Calculated properties

hexagonal scandium antimonide (ScSb) [#194], started as NiAs type by r2SCAN+D3(BJ)-ATM+SOC → volume 25.6 Å³/atom; vs experiment: ScSb (Fm-3m): volume 25.14 Å³/atom (diffraction)
tetragonal Hf4NbN4 [#87], at 20 GPa by WC → density of states within about 0.2 eV of the Fermi level 0.316 states/eV per atom
In4AlSb4As [R3m] by MACE-MPA-0 (machine-learned potential) (remark: without LO-TO splitting) → top optical phonon 287 cm-1
trigonal CrVMoN3 [#156], on the lattice of CrVZrN3 by PBEsol+SOC (remark: doubtful) → density of states within about 0.2 eV of the Fermi level 0.659 states/eV per atom, largest spin moment on one atom 2.211 μB, largest orbital moment on one atom, in size 0.024 μB
cubic Mg6TiO8 [#225], -1% uniaxial strain along [001] by HSE06 → lowest optical phonon at the zone centre (negative if imaginary) 190.8 cm⁻¹
orthorhombic TaMo3Se8 [#44] by vdW-DF2 (remark: doubtful: it includes the strain energy of another functional's geometry) → energy of formation -0.47 eV/atom
tetragonal YCu2AlIn [#107], at 5 GPa by SevenNet-0 (machine-learned potential) → volume 17.6 Å³/atom
orthorhombic TiNiSi2 [#63] by optB86b-vdW → density of states within about 0.2 eV of the Fermi level 0.296 states/eV per atom
BaRu2GeP [I4mm] by RPA@r2SCAN → energy of formation -0.69 eV/atom
rhombohedral hexalithium uranate (Li6UO6) [#148] by B1WC → computed band gap 3.97 eV
rhombohedral Cr3W3Ge2 [#155] by r2SCAN+rVV10 → energy of formation 0.11 eV/atom
rhombohedral Co3PtCu [#160] by r2SCAN → energy of formation 0.07 eV/atom
monoclinic Ca3In2As4 [#12] by PBEsol (remark: without LO-TO splitting) → top optical phonon 224 cm-1
orthorhombic Si5Ge4Sn [#44], at 4 GPa by HSE06 → volume 21.4 Å³/atom
tetragonal MgAg6Al [#123] by SevenNet-l3i5 (machine-learned potential) → volume 17.7 Å³/atom
YLiGa [C2/m] by HSE12s+SOC → density of states within about 0.2 eV of the Fermi level 0.433 states/eV per atom